Computed values

## half-Heusler LuPdSb [F-43m]
HSE03 results
computed VBM–CBM gap: 0.29 eV

## Nb3 W1 [Fm-3m]
PET-OMAD-S (machine-learned potential) results
transverse elastic wave velocity in the polycrystal: 1.747 km/s
Debye temperature ΘD from the average sound velocity: 229.2 K

## Nb1 Si2 Ta1 [Fm-3m]
PET-OMat-S (machine-learned potential) results
E_form: -0.13 eV/atom

## antifluorite Mg2Sn [Fm-3m], at a pressure of 2 GPa
PBEsol results
lowest zone-center optical phonon frequency (negative if imaginary): 205.2 1/cm

## Co1 Si1 V1 [F-43m]
PET-OMat-S (machine-learned potential) results
bulk modulus B0: 190 GPa

## Ca1 F2 [Fm-3m], -1% isotropic strain within the (001) plane
PBE results
conduction-band effective mass: 0.56 m₀

## body-centered cubic W
PBEsol results
mean atomic volume: 15.7 Å³ per atom
experiment: volume = 15.85 Å³/atom (diffraction)

## GaSb-I, +1.5% uniaxial strain parallel to [111]
PBEsol results
computed VBM–CBM gap: 0.00 eV
experiment: unstrained GaSb (sphalerite, F-43m): band gap = 0.68 eV (298 K)

## B1 N1 [F-43m], +1% equibiaxial strain in (111), other strain components zero
PBEsol results
conduction-band effective mass: 0.38 m₀

## Li4Br3Cl [Pm-3m]
LAK results
mean atomic volume: 19.9 Å³ per atom

## H4 K1 Na3 [Pm-3m]
LDA results
computed VBM–CBM gap: 2.60 eV

## Hg1 Se2 Zn1 [P3m1]
r2SCAN results
E_form: -0.50 eV/atom